## tetragonal K2TiWO6 (P4/mmm)
r2SCAN meta-GGA results
D_calc: 5.550 g/cm^3
mean NN distance: 2.082 Å
unit-cell parameter a: 3.909 Å
c-axis length: 7.949 Å
⟨d⟩ from the K site to its 4 NNs: 2.705 Å

## monoclinic PdNi3Si4 (Pm), under biaxial strain of +3% in the (001) plane
DFT-LDA results
cell volume per atom: 12.6 A^3/atom

## GdBi (Fm-3m), +1.6% biaxial strain in the (111) plane
DFT (PBEsol) results
maximum local spin moment: 6.778 μ_B
strain-induced change in total energy: 3.590 meV atom⁻¹
mean in-plane stress σ_∥ (positive = tensile): 1.198 GPa

## Pb3Se2Te (P-3m1)
PW91 results
cell volume per atom: 31.6 A^3/atom

## orthorhombic IrCoAl4 (Cmmm), +0.75% strain applied along the [100] axis
MACE-MPA-0 (machine-learned potential) results
cell volume per atom: 16.1 A^3/atom

## tiemannite (HgSe)
DFT-LDA results
remark: without LO-TO splitting
highest Γ-point phonon frequency: 137 1/cm
measured: highest zone-centre phonon 133 cm⁻¹ (90 K, Raman scattering)

## rhombohedral PbTiO3 (R3m)
GW (G0W0 from PBE) results
computed VBM–CBM gap: 3.85 eV

## tetragonal Ba3MgP2O (P4/mmm)
SevenNet-l3i5 (machine-learned potential) results
compression modulus: 34 GPa

## orthorhombic Ta2Nb3C2N3 (Amm2)
PET-MAD-S 1.6 (machine-learned potential) results
remark: without LO-TO splitting
highest Γ-point phonon frequency: 604 1/cm

## Pd2Ni2GeSi3 (Pm), +0.5% biaxial strain in the (001) plane
SevenNet-l3i5 (machine-learned potential) results
cell volume per atom: 14.1 A^3/atom

## Ag3AlO3 (R32)
DFT (PBEsol) results
near-Fermi-level density of states (DOS, window half-width ≈ 0.2 eV): 0.491 states/eV per atom

## trigonal PbSi3C2Ge2 (P3m1)
rVV10 results
near-Fermi-level density of states (DOS, window half-width ≈ 0.2 eV): 0.173 states/eV per atom

## monoclinic CoPt2NiSi4 (Pm)
DFT (PBEsol) results
near-Fermi-level density of states (DOS, window half-width ≈ 0.2 eV): 0.259 states/eV per atom

## Fe2PtNi9 (P4/mmm)
PET-OMat-S (machine-learned potential) results
lowest q = 0 optical phonon frequency ν_opt (minus sign if imaginary): 92.78 1/cm

## monoclinic TaVO5 (Cm)
DFT (PBEsol) results
computed VBM–CBM gap: 1.66 eV

## trigonal ordered Mg0.5Zn0.5O (P3m1)
revPBE results
formation energy from the elements: -2.08 eV atom⁻¹

## trigonal TiO2 (P3121), under biaxial strain of +1.2% in the (0001) plane
Buckingham (force field) results
strain-induced change in total energy: 0.687 meV atom⁻¹
mean in-plane stress σ_∥ (positive = tensile): 0.424 GPa

## tetragonal BaSnZr2O6 (I-42m)
MACE-MPA-0 (machine-learned potential) results
cell volume per atom: 14.8 A^3/atom

## Sr2SnTiO6 (P4/mmm), started as P4/mmm
SevenNet-l3i5 (machine-learned potential) results
cell volume per atom: 13.1 A^3/atom

## Co2NiAl (Fm-3m), at 6 GPa
DFT (PBEsol) results
lowest q = 0 optical phonon frequency ν_opt (minus sign if imaginary): 224.5 1/cm

## tetragonal Y2PCl3 (P4/mmm), under biaxial strain of +1.5% in the (100) plane, other dimensions fixed
DFT (PBEsol) results
mean NN distance: 2.682 Å
distance from yttrium to the closest atom in its first coordination shell: 2.655 Å
largest Y–ligand distance in the first coordination shell: 2.777 Å

## hexagonal TiSe2 (P63/mmc), at 2 GPa
optB88-vdW results
remark: doubtful
near-Fermi-level density of states (DOS, window half-width ≈ 0.2 eV): 0.281 states/eV per atom

## 2H-WSe2, under biaxial strain of +1.2% in the (0001) plane
PBE+D3(BJ) results
cell volume per atom: 20.2 A^3/atom
measured: unstrained WSe2 (P63/mmc): volume 20.15 Å³/atom (diffraction)

## orthorhombic ordered Ga0.75Al0.25As (Amm2), at 8 GPa
r2SCAN meta-GGA results
remark: without LO-TO splitting
highest Γ-point phonon frequency: 408 1/cm